Q: What does AM05 give for chalcopyrite AgInS₂ [I4̄2d, tetragonal]?
A: The volume is 24.1 Å³ per atom.
Experimentally, it has a volume of 24.16 Å³/atom (diffraction).